Computed values

CFe$_2$RuZn (P4/mmm)
functional: HSE
calculated band gap: 0.00 eV

CsNaPtBr6 (P312)
functional: HSE
calculated band gap: 2.93 eV

CdIn4P4S (R3m)
functional: GW (G0W0@r²SCAN)
calculated band gap: 1.35 eV

FeO$_8$P$_2$Sb (P2$_1$/m)
functional: r²SCAN+U+rVV10
calculated band gap: 2.08 eV

TlCaCl$_3$ (thallium calcium chloride) (Cmcm)
functional: HSE
calculated band gap: 5.04 eV

As$_2$AuBa (Cmcm)
functional: HSE
calculated band gap: 0.00 eV

Cl$_4$GdH$_2$Nd (P$\bar{6}$m2)
functional: HSE
remark: 4f levels left out
calculated band gap: 5.22 eV

beta-Nb2N (P-31m)
functional: r²SCAN
calculated band gap: 0.00 eV
experimental value: Nb2N (hexagonal, P63/mmc): band gap = 0 eV (a metal, no gap)

MnV$_2$O$_6$ (manganese metavanadate) (C2/c)
functional: HSE
calculated band gap: 2.66 eV
experimental value: MnV2O6 (C2/m): band gap = 1.31 eV (powder, diffuse reflectance)

EuUI6 (C2/c)
functional: HSE
calculated band gap: 1.37 eV

ZnMnSnS4 (Imma)
functional: r²SCAN
calculated band gap: 0.00 eV

Li$_3$PaS$_6$Zr$_2$ (C2/m)
functional: HSE
calculated band gap: 0.00 eV

BiNPr$_2$ (P4/nmm)
functional: HSE
remark: 4f levels left out
calculated band gap: 0.00 eV

Cu$_6$MoO$_8$ (Pm$\bar{3}$)
functional: r²SCAN+U
calculated band gap: 0.42 eV

Rh$_5$TiZr$_2$ (Pbam)
functional: r²SCAN
calculated band gap: 0.00 eV

ordered Mg$_{0.5}$Hg$_{0.5}$Te (P$\bar{4}$m2)
functional: HSE
calculated band gap: 1.41 eV

EuSn₂P₂ (R-3m)
functional: HSE
calculated band gap: 0.00 eV

Cl$_4$F$_2$K$_2$Pu (P$\bar{1}$)
functional: r²SCAN+U
calculated band gap: 1.67 eV

Cu$_2$LuO$_4$ (I4$_1$/a)
functional: HSE
calculated band gap: 1.84 eV

BiMnO$_6$Sn (Pc)
functional: HSE
calculated band gap: 0.99 eV

CdIn$_4$P$_4$Se (R3m)
functional: GW (G0W0@r²SCAN)
calculated band gap: 1.30 eV

Cs$_2$MnSnTe$_4$ (Fddd)
functional: HSE
calculated band gap: 1.67 eV

AsBaNi$_2$Sb (I4mm)
functional: HSE
calculated band gap: 0.00 eV

C$_8$H$_{14}$N$_4$O$_6$P$_2$ (P$\bar{1}$)
functional: r²SCAN+rVV10
calculated band gap: 3.26 eV

FrZnCmTe$_3$ (Cmcm)
functional: HSE
calculated band gap: 2.16 eV

tarbuttite (zinc hydroxyphosphate)
functional: HSE
calculated band gap: 5.38 eV

Nd$_4$Ni$_3$O$_{10}$ (P2$_1$/c)
functional: HSE
remark: 4f levels left out
calculated band gap: 0.00 eV

Br$_8$Np$_2$Pb (C2/m)
functional: HSE
calculated band gap: 3.08 eV

C$_{13}$H$_{14}$CdCl$_2$N$_2$ (P2/c)
functional: HSE
calculated band gap: 3.83 eV

MnO$_4$Zn$_3$ (I$\bar{4}$2m)
functional: HSE
calculated band gap: 1.78 eV

Pm6CoBr10 (P-1)
functional: r²SCAN+rVV10
remark: 4f levels left out
calculated band gap: 0.39 eV

BaCd(SO4)2 (C2/m)
functional: HSE
calculated band gap: 6.35 eV